Simulation summary

FeTeSe (space group P2/m) by LAK (remark: doubtful: it includes the strain energy of another functional's geometry) → ΔHf 0.14 eV/atom
orthorhombic SiP (space group Cmc21) by rev-vdW-DF2 → calculated band gap Eg 1.12 eV; vs experimental value: band gap = 1.71 eV
CdPb2S3 (space group I4/mmm) by PBEsol → mean atomic volume 24.0 Å³ per atom
MoNb2NiTi2 (space group P4mm), +3% biaxial strain in the (110) plane by SevenNet-l3i5 (machine-learned potential) → energy difference ΔE with respect to the unstrained lattice 9.638 meV per atom, ⟨σ∥⟩ (tension positive) 2.911 GPa
NbO11PbTaV2 (space group R3m), +2% biaxial strain in the (0001) plane by PBEsol → mean atomic volume 15.4 Å³ per atom
Ba2Ge6MgN6O6 (space group R-3) by r2SCAN → hole effective mass (harmonic mean over directions) 2.048 m_0
C10H6O6 (space group C2/c), at 3 GPa by DD-PBE0 → calculated minimum direct energy gap 4.354 eV
Te4Ti3 (space group C2/m), at 4.5 GPa by mBEEF (remark: doubtful: the average over energy may be far from the value at the Fermi level itself, and can even change the other way) → electronic density of states near the Fermi level (within about 0.2 eV) 0.673 states/eV per atom
Mg5RhAg (space group P4/mmm) by r2SCAN+SOC → ΔHf -0.20 eV/atom
Sr2TaO4 (space group I4/mmm) by r2SCAN → electronic density of states near the Fermi level (within about 0.2 eV) 0.352 states/eV per atom
N3NbTa2 (space group P-6), +1.5% biaxial strain in the (0001) plane by r2SCAN → calculated band gap Eg 0.00 eV
AlMo2Ti3 (space group P4/mmm), at 8 GPa by r2SCAN → electronic density of states near the Fermi level (within about 0.2 eV) 0.942 states/eV per atom